DFT results

rubidium hexachlorostannate (Rb2SnCl6) [P-3m1]; CAM-B3LYP; calculated band gap 6.76 eV; vs experiment: Rb2SnCl6 (Fm-3m): optical gap = 4.42 eV (powder, diffuse reflectance)
hafnium silicate (HfSiO4) [I41/amd], at 10 GPa; HLE17; calculated band gap 5.86 eV; vs experiment: HfSiO4 (amorphous) at ambient pressure: band gap = 6.0 eV
Sn2Ge4SeTe5 [P3m1]; rev-vdW-DF2; calculated band gap 0.56 eV
Ta2O5 [Cmmm]; hybrid DFT (HSE06); calculated band gap 3.63 eV; vs experiment: Ta2O5 (phase not stated): band gap = 3.85 eV (crystalline)
InGa2AlSb2As2 [Cm], -3% uniaxial strain along [001], other dimensions held; hybrid DFT (HSE06); calculated band gap 0.91 eV
NaIrTe2 [P63/mmc]; hybrid DFT (HSE06); calculated band gap 1.08 eV
RuPb4P4 [P1]; rev-vdW-DF2; calculated band gap 0.00 eV
lanthanum fluoride selenide (LaSeF) [Cmcm]; r2SCAN+D3(BJ)-ATM; calculated band gap 2.90 eV; vs experiment: LaSeF (P4/nmm): band gap = 2.3 eV (powder, diffuse reflectance)
Rh7Ga [Fm-3m], on the lattice of Co7Ga; r2SCAN+rVV10; calculated band gap 0.00 eV
Zr6Si2P [P-62m]; hybrid DFT (HSE06); calculated band gap 0.00 eV
Pt3Se6S2 [P1]; hybrid DFT (HSE06); calculated band gap 0.00 eV
ScAlSi [Cmcm]; hybrid DFT (HSE06); calculated band gap 0.00 eV
Ba2ScAuO4 [P4/mmm], on the lattice of Ba2ScAgO4; hybrid DFT (HSE06); calculated band gap 3.10 eV
BaPbSnO4 [Cmcm]; SCAN0; calculated band gap 4.78 eV
In3B2P4Sb [R3m]; hybrid DFT (HSE06); calculated band gap 0.00 eV
ZnSnBr6 [R-3]; hybrid DFT (HSE06); calculated band gap 1.83 eV
PtAl4 [R-3m]; PBEsol+SOC; calculated band gap 0.00 eV
AlBNP [P3m1]; WC; calculated band gap 1.23 eV
zirconium disilicide (ZrSi2) [P21/m]; DFT (r2SCAN); calculated band gap 0.00 eV; vs experiment: ZrSi2 (Cmcm): band gap = 0 eV (metallic, no gap)
Ga2PSb [P3m1], -0.5% uniaxial strain along [1-100]; r2SCAN+SOC; calculated band gap 0.00 eV
TlInRuH6 [P312]; hybrid DFT (HSE06); calculated band gap 2.28 eV
La2Au [Immm]; BLYP; calculated band gap 0.00 eV
kotulskite (palladium monotelluride), -2.25% uniaxial strain along [0001], other dimensions held; hybrid DFT (HSE06); calculated band gap 0.00 eV; vs experiment: unstrained PdTe (P63/mmc): band gap = 0 eV (a metal, no gap)
tetragonal platinum(II) sulfide; revPBE0; calculated band gap 2.39 eV; vs experiment: band gap = 0.64 eV (tetragonal, B17, polycrystal, thermal gap, p-type)
InBPSb [R3m], -0.5% uniaxial strain along [0001]; rSCAN; calculated band gap 0.72 eV
BaZn2Ni [R-3m]; HSE12s+SOC; calculated band gap 0.00 eV
Si5GeSn4 [R3m], at 4 GPa; hybrid DFT (HSE06); calculated band gap 0.36 eV
LaAuS2 [P21/m], +3.6% uniaxial strain along [100], other dimensions held; DFT (r2SCAN); calculated band gap 1.72 eV
Ba2CaRuO6 [I4/m]; hybrid DFT (HSE06) (remark: not the ground state; doubtful); calculated band gap 0.53 eV
CuAu-ordered InCuS2; optB88-vdW; calculated band gap 0.00 eV; vs experiment: InCuS2 (I-42d): band gap = 1.5 eV (optical absorption and thermoreflectance)
CuInSnTe4 [I-4]; hybrid DFT (HSE06); calculated band gap 1.22 eV
HfPt [Cmcm], on the lattice of TiPt; hybrid DFT (HSE06); calculated band gap 0.00 eV